{"formula": "KBPO4F", "sg": "Cc, monoclinic", "xc": "r2SCAN", "net spin moment [μB/atom]": 0.0}
{"formula": "NaPt7Zn4", "sg": "I4/mmm, tetragonal", "xc": "r2SCAN", "calculated band gap [eV]": 0.0}
{"formula": "MnPdO3", "sg": "R-3, rhombohedral", "xc": "r²SCAN+U", "net spin moment [μB/atom]": 0.2}
{"formula": "Lu2TiO5", "sg": "C2/m, monoclinic", "case": "gap: HSE06, wavelength: 589, thickness: 500", "xc": "r²SCAN with independent particles and HSE06's gap", "spread in the absorption edge across light polarizations [eV]": 0.42, "optical absorption coefficient α at 589 nm [per μm]": 0.00, "independent-particle electronic dielectric constant": 4.27, "Abbe number (ν_d)": 33.6}
{"formula": "GeSbSe2I", "sg": "C2/m, monoclinic", "xc": "optB86b-vdW", "remark": "the crystal is unstable", "energy required to liberate iodine as a solid [eV per I atom]": 0.42}
{"formula": "Mg2NiSn", "sg": "F-43m, cubic", "xc": "PBE", "formation energy from the elements [eV per atom]": -0.1}
{"formula": "Pb3WO6", "sg": "R3, rhombohedral", "xc": "HSE06", "calculated direct band gap [eV]": 3.22}
{"formula": "YMn3Fe2", "sg": "P6/mmm, hexagonal", "xc": "r2SCAN", "largest atom-resolved magnetic moment [μB]": 3.70, "saturation magnetic polarisation J_s [T]": 0.96, "magnitude of the spin polarisation P at the Fermi energy [%]": 40, "energy of the lowest non-ferromagnetic order relative to the ferromagnetic state [meV per magnetic atom]": -79}
{"formula": "BaTa2Se3S", "sg": "Cmm2, orthorhombic", "xc": "r²SCAN+rVV10", "formation energy from the elements [eV per atom]": -1.4}
{"formula": "Cs3Ho2F9", "sg": "R3m", "xc": "HSE06", "remark": "4f levels left out", "calculated band gap [eV]": 8.9}
{"formula": "KCo4O8", "sg": "I4/m", "xc": "r2SCAN", "remark": "the magnetic order is undecided", "net spin moment [μB/atom]": 0.0}
{"formula": "KU2O6", "sg": "P42/mmc", "xc": "r²SCAN+U", "remark": "the magnetic order is undecided", "net spin moment [μB/atom]": 0.1}
{"formula": "Cs2LiInH6", "sg": "R-3m, rhombohedral", "xc": "r2SCAN", "formation energy from the elements [eV per atom]": -0.2}
{"formula": "RbScSiO4", "sg": "P31c", "xc": "r2SCAN", "mean atomic volume [Å³ per atom]": 17}
{"formula": "LaIrSe3", "sg": "Pnma, orthorhombic", "xc": "HSE06", "calculated band gap [eV]": 1.0}
{"formula": "α-Na2MgPb", "xc": "HSE06", "calculated band gap [eV]": 0.0, "expt.": "band gap 0 eV (metallic, no gap)"}
{"formula": "La2SeS2", "sg": "Pnma", "xc": "r²SCAN+D4", "formation energy from the elements [eV per atom]": -2.5}
{"formula": "titanium(III) oxyfluoride", "sg": "Pmn2_1, orthorhombic", "xc": "r²SCAN+U", "mean atomic volume [Å³ per atom]": 12}
{"formula": "Ba2MnO2(BO3)", "sg": "Ima2, orthorhombic", "xc": "r²SCAN+U+rVV10", "remark": "the magnetic order is undecided", "largest atom-resolved magnetic moment [μB]": 3.55, "saturation magnetic polarisation J_s [T]": 0.39, "magnitude of the spin polarisation P at the Fermi energy [%]": 90, "energy of the lowest non-ferromagnetic order relative to the ferromagnetic state [meV per magnetic atom]": 2}
{"formula": "Rh3TiTe6", "sg": "P-31c", "xc": "r2SCAN", "net spin moment [μB/atom]": 0.1}
{"formula": "ferrous titanate", "sg": "Cc, monoclinic", "xc": "a study of an altermagnet's splitting in HSE06 (with r²SCAN+U's k-mesh correction)", "remark": "from a coarse k-mesh", "mean AM spin splitting at the HSE06 level [eV]": 0.024}
{"formula": "CsGaHP3O10", "sg": "C2, monoclinic", "xc": "r2SCAN", "clamped-ion permittivity ε_∞ computed with the r2SCAN functional": 2.41}
{"formula": "P2H9Cl7", "sg": "P1, triclinic", "xc": "r²SCAN+D4", "calculated direct band gap [eV]": 5.54}
{"formula": "CuHg2GaTe4", "sg": "I-42m, tetragonal", "xc": "r²SCAN+rVV10", "bulk modulus [GPa]": 49}
{"formula": "NaVH4", "sg": "P-6, hexagonal", "xc": "r2SCAN", "net spin moment [μB/atom]": 0.0}
{"formula": "Ba2NiIrO6", "sg": "C2/m, monoclinic", "xc": "PBE", "mean atomic volume [Å³ per atom]": 14}
{"formula": "Tl2AgAsS4", "sg": "Fddd, orthorhombic", "xc": "r²SCAN+rVV10", "D_calc [g cm⁻³]": 5.76, "energy relative to competing phases [meV/atom]": 41, "cohesive energy E_c [eV per atom]": 3.16}
{"formula": "Rb3BP2", "sg": "C2/c, monoclinic", "xc": "HSE06", "calculated band gap [eV]": 2.3}
{"formula": "Na3WO3F3", "sg": "R3", "xc": "DD-r²SCANH with spin-orbit coupling", "bandgap difference (lowest direct − fundamental, DD-r2SCANH) [eV]": 0.15}
{"formula": "Lu4BiO4Br", "sg": "Imma, orthorhombic", "xc": "HSE06", "calculated direct band gap [eV]": 1.68}
{"formula": "Tl3AgSe2", "sg": "P2_1/m, monoclinic", "xc": "HSE06", "calculated band gap [eV]": 0.7}
{"formula": "ScRu2Ga", "sg": "Fm-3m", "xc": "PBE", "D_calc [g cm⁻³]": 8.69, "energy relative to competing phases [meV/atom]": 14, "cohesive energy E_c [eV per atom]": 5.47, "Fermi-level density of states [per eV per atom]": 1.25}